DFT results

Q: What does TPSS give for the (010) facet of GeSe2 in Fdd2, #43 (15.7 Å film) (remark: doubtful: it includes the strain energy of another functional's geometry)?
A: The surface energy σ is 0.17 J m⁻².

Task: estimate the EAM (force field) result for a neutral monovacancy in bcc W (32-atom cell, from the pure elements).
Answer: defect formation enthalpy ΔHf 3.49 eV
In the lab, W (Im-3m) shows a vacancy formation energy of 4 eV (positron annihilation).

Task: estimate the PBE result for Bi2Pt in I4/mmm, #139 (remark: without LO-TO splitting).
Answer: highest-frequency Γ mode without LO–TO splitting 92 1/cm

Task: estimate the PBE result for N substituting for S in La4Se3S in Pm-3m (1 in 4).
Answer: density of states within about 0.4 eV of the Fermi energy 0.596 states/eV per atom

Task: estimate the PBE result for GaAlP2 in P3m1, #156.
Answer: a 3.884 Å, c 6.389 Å, density 3.157 g/cm^3, mean nearest-neighbor separation 2.381 Å and separation of the closest pair of atoms 2.378 Å

Q: What does HSE06@PBE give for the (11-20) facet of h-MgO in P63/mmc, #194 (7.0 Å film)?
A: The ionization potential (IP) is 6.61 eV.
Experimentally, MgO (Fm-3m) has an ionisation energy of 9.1 eV (UPS).

Task: estimate the vdW-DF-cx result for the (100) surface of HfTiSi2 in Pmn21 (5.5 Å film).
Answer: theoretical bandgap energy 0.00 eV

Q: What does PET-OMat-S (machine-learned potential) give for Ga on the Zn site (site 3 of 4) in ZnS in R3m, #160 (1 in 16)?
A: The substitution energy E_sub is 1.03 eV.

Task: estimate the PBEsol result for the (010) facet of Ge2BiSbTe5 in Cm, #8 (12.1 Å film).
Answer: mean nearest-neighbor separation 2.804 Å, slab thickness between the outermost nuclei 9.804 Å and separation of the closest pair of atoms 2.743 Å

Q: What does PBE give for P on the C site (site 1 of 2) in Si3C2Ge in P21, #4 (1 in 8)?
A: The substitution energy E_sub is 0.89 eV.

Q: What does HSE06 give for a two-dimensional structure of BN in P-6m2, #187 (2 layers)?
A: The theoretical Eg^dir is 5.925 eV.
Measurements on BN (hexagonal layered, P63/mmc) find a smallest direct gap of 6.36 eV (film, 300 K, photocurrent excitation spectroscopy).

Task: estimate the PBE result for the (110) surface of MgCdS2 in P4/mmm (10.6 Å film).
Answer: theoretical bandgap energy 0.46 eV

Q: What does PBE give for the (100) facet of NbTiO4 in I-4m2, #119 (5.9 Å film)?
A: The vacuum work function is 3.47 eV.

Task: estimate the vdW-DF-cx result for alpha-CsCl.
Answer: atomic volume 32.6 Å³ per atom
Experimentally, it has a volume of 35.04 Å³/atom (diffraction).

Task: estimate the RPBE+D3 result for the (11-20) facet of SnGe3 in R3m, #160 (8.3 Å film, hydrogen-capped).
Answer: CBM depth below vacuum 3.57 eV

Q: What does PBEsol give for Mo2Ti2CN in I-4m2, #119?
A: The density of states within about 0.4 eV of the Fermi energy is 0.697 states/eV per atom.

Task: estimate the PBE+D3(BJ) result for the (110) facet of rock-salt BaS (13.7 Å film).
Answer: CBM depth below vacuum 1.99 eV
In the lab, BaS (cubic, Fm-3m) shows an electron affinity of 0.84 eV (800 K).

Task: estimate the PBEsol result for Ge on the Ga site (site 1 of 2) in defect chalcopyrite Ga2HgTe4 in I-4, #82 (1 in 10).
Answer: substitution energy E_sub 1.10 eV

Q: What does MACE-MPA-0 (machine-learned potential) give for neutral antisite Zn on the Sc sublattice in InZnScO4 in Imma, #74 (28-atom cell, from the pure elements)?
A: The defect formation enthalpy ΔHf is 5.98 eV.

Task: estimate the r²SCAN result for the (11-20) facet of ScLiS2 in P-6m2, #187 (4.3 Å film) (remark: doubtful: it includes the strain energy of another functional's geometry).
Answer: surface energy σ 0.41 J m⁻²

Task: estimate the PBEsol result for the (11-20) facet of HgMnSSe in P3m1, #156 (4.1 Å film).
Answer: mean nearest-neighbor separation 2.375 Å, slab thickness between the outermost nuclei 2.493 Å and separation of the closest pair of atoms 2.297 Å

Q: What does optB88-vdW give for a two-dimensional structure of SnZrS4 in P2/m, #10 (2 layers)?
A: The CBM depth below vacuum is 6.56 eV.

Q: What does PET-OMat-S (machine-learned potential) give for Ag2Mg in Fd-3m, #227?
A: The isotropic shear modulus μ (Hill approximation) is 17.47 GPa, the E_VRH is 48.11 GPa, the elastic modulus C11 is 77.98 GPa, the elastic modulus C12 is 58.79 GPa, the elastic modulus C44 is 26.08 GPa and the max. Γ phonon freq. (computed cell) is 243.6 1/cm.

Task: estimate the HSE06 result for C on the N site (next to 4 Cr and 2 Ti) in Cr2Ti3ZrN6 in P2/m, #10 (16.7% C) (remark: doubtful).
Answer: net magnetic moment of the simulation cell (spin only) 4.081 Bohr magnetons and highest spin magnetic moment among all atomic sites 2.618 Bohr magnetons

Task: estimate the PBEsol result for the (010) facet of AlSc2YN4 in C2/m, #12 (8.0 Å film) (remark: doubtful: it includes the strain energy of another functional's geometry).
Answer: surface energy σ 2.29 J m⁻²

Task: estimate the r²SCAN result for delafossite InCuO2.
Answer: ΔEf -1.33 eV/atom

Task: estimate the vdW-DF-C09 result for Cd on the Ga site in Ga3In5Ir4 in P-43m, #215 (1 in 6) (remark: doubtful: it includes the strain energy of another functional's geometry).
Answer: substitution energy E_sub 0.52 eV

Task: estimate the r²SCAN+D3(BJ)-ATM result for a two-dimensional structure of 4H-GaSe (3 layers).
Answer: ionization potential (IP) 5.57 eV
Experimentally, GaSe (P-6m2) has an ionisation energy of 5.4 eV (ultraviolet photoemission in ultrahigh vacuum).

Task: estimate the PBE result for PbSnO2 in P21/m (remark: doubtful: it includes the strain energy of another functional's geometry).
Answer: ΔEf -1.08 eV/atom

Q: What does PBE give for a neutral missing Ge atom (next to 2 C and 2 Ge) in Ge3C in P-4m2, #115 (32-atom cell, Ge-rich)?
A: The defect formation enthalpy ΔHf is 0.80 eV.

Q: What does PBE give for the (001) facet of monoclinic HfO2 in P21/c, #14 (10.5 Å film)?
A: The mean nearest-neighbor separation is 1.999 Å, the slab thickness between the outermost nuclei is 9.994 Å and the separation of the closest pair of atoms is 1.971 Å.

Task: estimate the PBE result for a film with its surfaces parallel to the (001) planes of NbH (about 8 Å thick, with Br for the outermost H).
Answer: theoretical bandgap energy 0.00 eV